Calculated properties

Cr4F12K3 (Im-3m) was studied in r2SCAN, where its site magnetic moment (max.) equals 3.07 Bohr magnetons, its magnetization equals 0.65 T, its magnitude of the spin polarisation of the Fermi-level density of states equals 100 % and its energy of the lowest non-ferromagnetic order relative to the ferromagnetic state equals 19 meV per magnetic atom.
Within r2SCAN+U, SrMnHf2O6 (Pmn21) is found to have a site magnetic moment (max.) of 4.29 Bohr magnetons, a magnetization of 0.00 T and an energy of the lowest non-ferromagnetic order relative to the ferromagnetic state of -8 meV per magnetic atom.
Within r2SCAN, BFe3O5 (P2/m) is found to have a site magnetic moment (max.) of 3.69 Bohr magnetons, a magnetization of 0.57 T, a magnitude of the spin polarisation of the Fermi-level density of states of 1 % and an energy of the lowest non-ferromagnetic order relative to the ferromagnetic state of -64 meV per magnetic atom. Experimentally, BFe3O5 (low-temperature charge-ordered ludwigite, doubled c, Pnma) has an ordered moment of 3.9 μB (for Fe, 10 K, neutron powder diffraction).
Within r2SCAN, Ba4Cu2O9Tl2 (Pmmm) is found to have a site magnetic moment (max.) of 0.47 Bohr magnetons, a magnetization of 0.00 T and an energy of the lowest non-ferromagnetic order relative to the ferromagnetic state of -42.7 meV per magnetic atom.
MnFe2AlO4(OH)4 (P21) was studied in r2SCAN, where its site magnetic moment (max.) equals 3.80 Bohr magnetons, its magnetization equals 0.00 T and its energy of the lowest non-ferromagnetic order relative to the ferromagnetic state equals -191 meV per magnetic atom.
Y2CrO5 (Pnma) was studied in r2SCAN+U, where its site magnetic moment (max.) equals 1.57 Bohr magnetons, its magnetization equals 0.00 T and its energy of the lowest non-ferromagnetic order relative to the ferromagnetic state equals -0.9 meV per magnetic atom.
Within r2SCAN, Cs2F7Tc (P4/nmm) is found to have a site magnetic moment (max.) of 1.05 Bohr magnetons, a magnetization of 0.00 T and an energy of the lowest non-ferromagnetic order relative to the ferromagnetic state of -1 meV per magnetic atom.
Within r2SCAN+U, Br2FeI4Zr (C2/m) is found to have a site magnetic moment (max.) of 3.58 Bohr magnetons, a magnetization of 0.00 T and an energy of the lowest non-ferromagnetic order relative to the ferromagnetic state of -3 meV per magnetic atom.
CaEuSi4 (I-4m2) was studied in r2SCAN, where its site magnetic moment (max.) equals 6.72 Bohr magnetons, its magnetization equals 0.00 T, its magnitude of the spin polarisation of the Fermi-level density of states equals 0.0 % and its energy of the lowest non-ferromagnetic order relative to the ferromagnetic state equals -4 meV per magnetic atom.
Within r2SCAN, Au4GdLi2 (I4/mmm) is found to have a site magnetic moment (max.) of 7.10 Bohr magnetons, a magnetization of 0.67 T, a magnitude of the spin polarisation of the Fermi-level density of states of 13 % and an energy of the lowest non-ferromagnetic order relative to the ferromagnetic state of 15 meV per magnetic atom.
NaO10V4 (P2_1/c) was studied in r2SCAN+U (remark: the magnetic order is undecided), where its site magnetic moment (max.) equals 0.72 Bohr magnetons and its magnetization equals 0.07 T.
Within r2SCAN, B2NU2 (P-6m2) is found to have a site magnetic moment (max.) of 1.13 Bohr magnetons, a magnetization of 0.53 T, a magnitude of the spin polarisation of the Fermi-level density of states of 49 % and an energy of the lowest non-ferromagnetic order relative to the ferromagnetic state of 5 meV per magnetic atom.
Within r2SCAN+U, LiNiO2 (C2/m) is found to have a site magnetic moment (max.) of 0.98 Bohr magnetons, a magnetization of 0.00 T and an energy of the lowest non-ferromagnetic order relative to the ferromagnetic state of -7 meV per magnetic atom.
Eu2FeP2 (Ibam) was studied in r2SCAN (remark: the magnetic order is undecided), where its site magnetic moment (max.) equals 6.72 Bohr magnetons, its magnetization equals 0.00 T, its magnitude of the spin polarisation of the Fermi-level density of states equals 0.0 % and its energy of the lowest non-ferromagnetic order relative to the ferromagnetic state equals -20 meV per magnetic atom.
Cr2Nb2O13Ti3 (P2/m) was studied in r2SCAN+U, where its site magnetic moment (max.) equals 2.81 Bohr magnetons and its magnetization equals 0.00 T.
Within r2SCAN+U, KFeWO5 (P321) is found to have a site magnetic moment (max.) of 3.68 Bohr magnetons, a magnetization of 0.00 T and an energy of the lowest non-ferromagnetic order relative to the ferromagnetic state of -138 meV per magnetic atom.
Rb2MnVCl6 (Fm-3m) was studied in r2SCAN+U, where its site magnetic moment (max.) equals 4.49 Bohr magnetons, its magnetization equals 0.37 T and its energy of the lowest non-ferromagnetic order relative to the ferromagnetic state equals 2 meV per magnetic atom.
Within r2SCAN, CaMnO4 (I4_1/amd) is found to have a site magnetic moment (max.) of 0.82 Bohr magnetons, a magnetization of 0.14 T, a magnitude of the spin polarisation of the Fermi-level density of states of 100 % and an energy of the lowest non-ferromagnetic order relative to the ferromagnetic state of 20 meV per magnetic atom.
MnSb2O6 (P42/mnm) was studied in PBE+U, where its site magnetic moment (max.) equals 4.19 Bohr magnetons, its magnetization equals 0.00 T, its magnitude of the spin polarisation of the Fermi-level density of states equals 0.0 % and its energy of the lowest non-ferromagnetic order relative to the ferromagnetic state equals -6 meV per magnetic atom. Experiment gives MnSb2O6 (trigonal chiral P321) an ordered moment of 4.6 μB (for Mn, 2.6 K, neutron powder diffraction). Experiment gives MnSb2O6 (trigonal chiral layered, P321) a saturation moment per atom of 0.5444 μB (powder, in a saturating field, 2.4 K, pulsed-field magnetisation).
Within r2SCAN+U+rVV10, FeO4ScZn (R3m) is found to have a site magnetic moment (max.) of 3.79 Bohr magnetons, a magnetization of 0.00 T and an energy of the lowest non-ferromagnetic order relative to the ferromagnetic state of -227 meV per magnetic atom.
Nb5Co9Ga3Ge2 (I-4m2) was studied in r2SCAN, where its site magnetic moment (max.) equals 1.42 Bohr magnetons, its magnetization equals 0.41 T, its magnitude of the spin polarisation of the Fermi-level density of states equals 100 % and its energy of the lowest non-ferromagnetic order relative to the ferromagnetic state equals 39 meV per magnetic atom.
CuSn3Ti5 (P6_3/mcm) was studied in r2SCAN, where its site magnetic moment (max.) equals 0.65 Bohr magnetons, its magnetization equals 0.17 T, its magnitude of the spin polarisation of the Fermi-level density of states equals 9 % and its energy of the lowest non-ferromagnetic order relative to the ferromagnetic state equals 9 meV per magnetic atom.
Within r2SCAN+rVV10, Cs2S3V (Cmcm) (remark: the magnetic order is undecided) is found to have a site magnetic moment (max.) of 1.00 Bohr magnetons, a magnetization of 0.07 T and an energy of the lowest non-ferromagnetic order relative to the ferromagnetic state of 0.0 meV per magnetic atom.
Within HSE06, MnCl3 (R-3) is found to have a site magnetic moment (max.) of 4.43 Bohr magnetons, a magnetization of 0.52 T and an energy of the lowest non-ferromagnetic order relative to the ferromagnetic state of 23 meV per magnetic atom.
Within r2SCAN, Ba2S6TiV (P-3m1) is found to have a site magnetic moment (max.) of 0.65 Bohr magnetons and a magnetization of 0.00 T.
Within r2SCAN, YFe4Zn8 (I4/mmm) is found to have a site magnetic moment (max.) of 2.68 Bohr magnetons, a magnetization of 0.00 T, a magnitude of the spin polarisation of the Fermi-level density of states of 0.0 % and an energy of the lowest non-ferromagnetic order relative to the ferromagnetic state of -62 meV per magnetic atom.
ClCrMnS2 (Pnma) was studied in r2SCAN, where its site magnetic moment (max.) equals 4.32 Bohr magnetons, its magnetization equals 0.25 T and its energy of the lowest non-ferromagnetic order relative to the ferromagnetic state equals -26 meV per magnetic atom.
Within r2SCAN, TiCrB4 (Pbam) is found to have a site magnetic moment (max.) of 1.20 Bohr magnetons, a magnetization of 0.00 T, a magnitude of the spin polarisation of the Fermi-level density of states of 0.0 % and an energy of the lowest non-ferromagnetic order relative to the ferromagnetic state of -25 meV per magnetic atom.
Fe5O12Rh3 (P1) was studied in r2SCAN, where its site magnetic moment (max.) equals 3.77 Bohr magnetons, its magnetization equals 0.28 T and its energy of the lowest non-ferromagnetic order relative to the ferromagnetic state equals -129 meV per magnetic atom.
Within r2SCAN, Pb2TiTcO6 (Imma) is found to have a site magnetic moment (max.) of 1.18 Bohr magnetons, a magnetization of 0.17 T, a magnitude of the spin polarisation of the Fermi-level density of states of 83 % and an energy of the lowest non-ferromagnetic order relative to the ferromagnetic state of 40 meV per magnetic atom.
C2CrLiN4 (C2/c) was studied in PBE, where its site magnetic moment (max.) equals 2.38 Bohr magnetons, its magnetization equals 0.00 T and its energy of the lowest non-ferromagnetic order relative to the ferromagnetic state equals -22 meV per magnetic atom.
Within r2SCAN+U+rVV10, Cl9Na7O2V2 (Immm) is found to have a site magnetic moment (max.) of 1.56 Bohr magnetons, a magnetization of 0.00 T and an energy of the lowest non-ferromagnetic order relative to the ferromagnetic state of -13 meV per magnetic atom.